Simulation summary

CuGaBr4 in P-42c by HSE06 hybrid DFT -> calculated energy gap 3.3 eV
orthorhombic IrPtB in Fddd by r2SCAN meta-GGA -> enthalpy of formation -0.3 eV atom⁻¹
rhombohedral KTlO2 in R-3m by r2SCAN+rVV10 -> total magnetic moment per atom 0.0 μB per atom
CuS in P-6m2 by r2SCAN+rVV10 -> V/N 17 Å^3/atom [measured: CuS (P63/mmc): volume 17.04 Å³/atom (diffraction)]
monoclinic NaCuCO3 in P21/m by r2SCAN meta-GGA -> density 3.55 g/cm³, E_compound − E_competing phases 18 meV atom⁻¹, cohesive energy 4.95 eV atom⁻¹
tetragonal Li2AlGe3 in P-4m2 by r2SCAN, for the best-conducting or the mean polarisation (remark: above a zero of ε1 at 1.03 eV that is too damped to count) -> lowest plasmon energy ħω_p (highest-conductivity or averaged polarization) 15.13 eV
tetragonal SrBe3P3 in P42mc by r2SCAN meta-GGA -> total magnetic moment per atom 0.0 μB per atom
orthorhombic SiAsCl in Pmn21 by HSE06 hybrid DFT -> calculated energy gap 2.3 eV
trigonal Ca2MgAsI3 in P3m1 by HSE06+D3 -> V/N 32 Å^3/atom
NaSbO2 in C2/c by r2SCAN, of the electrons alone, at long wavelengths -> refractive index 2.020, birefringence 0.215
hexagonal MgBC in P63/mmc by r2SCAN meta-GGA -> density 3.01 g/cm³, cohesive energy 5.17 eV atom⁻¹, DOS at the Fermi level 0.167 per eV per atom
orthorhombic CsK2InP2 in Ibam by r2SCAN+rVV10 -> V/N 34 Å^3/atom
double perovskite Ba2YBiO6 in Fm-3m by a calculation of effective masses (r2SCAN on HSE06's structure, without spin-orbit coupling) -> average hole effective mass 2.18 m_0, conduction-band density of states effective mass 1.10 m_0, electron effective mass in the lightest direction 0.52 m_0, maximum directional electron effective mass 0.52 m_0, energy of the next band above the CBM at the same k-point, relative to the CBM 3.80 eV, hole DOS mass 7.19 m_0
rhombohedral Ge2SbTe3Cl in R3m by HSE06 hybrid DFT -> calculated min. direct gap 1.05 eV
CdZnSi2As4 in I-4 by r2SCAN+rVV10 -> hole effective mass in the heaviest direction 0.47 m_0, vertical energy spacing from the valence band edge to the next band below 0.11 eV, minimum energy separation to the next conduction band for states near the CBM 0.09 eV, smallest separation ΔE_min to the next band for near-edge hole states 0.04 eV, energy separation between the CBM and the opposite-spin conduction band edge 0.00 eV, absolute VBM offset between spin channels 0.00 eV
La2ZnCoO6 in R-3 by derived from r2SCAN+U and from harmonic phonons (PBEsol) -> volumetric heat capacity at 298 K (PBEsol, harmonic approximation) 2.92 MJ/(m³·K)